At the the Hubbard-I limit (on PBEsol, with multiplets scaled to measurement) level, RbCeGa8 (space group Cmmm) shows a f ion's valence in the Hubbard-I limit of 3 and an energy to bring an electron from the filled bands into the f shell, in the Hubbard-I limit of 3.0 eV.

According to the Hubbard-I limit (on PBEsol, with multiplets scaled to measurement), YbCuGe (space group P6_3/mmc) has a f ion's valence in the Hubbard-I limit of 3 and an energy to bring an electron from the filled bands into the f shell, in the Hubbard-I limit of 0.5 eV.

At the the Hubbard-I limit (on PBEsol, with multiplets scaled to measurement) level, SmAu2Ge2 (space group I4/mmm) shows a f ion's valence in the Hubbard-I limit of 3 and an energy to bring an electron from the filled bands into the f shell, in the Hubbard-I limit of 0.6 eV.

According to the Hubbard-I limit (on PBEsol, with multiplets scaled as the lanthanides' are), AlB2-type uranium diboride has a f ion's valence in the Hubbard-I limit of 4 and an energy to bring an electron from the filled bands into the f shell, in the Hubbard-I limit of 1.1 eV.

According to the Hubbard-I limit (on PBEsol, with multiplets scaled to measurement), YbCo6Ge6 (space group P6/mmm) has a f ion's valence in the Hubbard-I limit of 3 and an energy to bring an electron from the filled bands into the f shell, in the Hubbard-I limit of 0.5 eV.

According to the Hubbard-I limit (on PBEsol, with multiplets scaled to measurement), YbSbO4 (space group Cmmm) has a f ion's valence in the Hubbard-I limit of 3 and an energy to bring an electron from the filled bands into the f shell, in the Hubbard-I limit of 4.2 eV.

According to the Hubbard-I limit (on PBEsol, with multiplets scaled to measurement), Eu2ZnH4Br2 (space group C2) has a f ion's valence in the Hubbard-I limit of 2.

At the the Hubbard-I limit (on PBEsol, with multiplets scaled to measurement) level, Tb2Ir2CuBe (space group C2/m) shows a f ion's valence in the Hubbard-I limit of 3 and an energy to bring an electron from the filled bands into the f shell, in the Hubbard-I limit of 3.5 eV.

At the the Hubbard-I limit (on PBEsol, with multiplets scaled to measurement) level, LiNdPb6 (space group Fm-3m) shows a f ion's valence in the Hubbard-I limit of 3 and an energy to bring an electron from the filled bands into the f shell, in the Hubbard-I limit of 1.5 eV.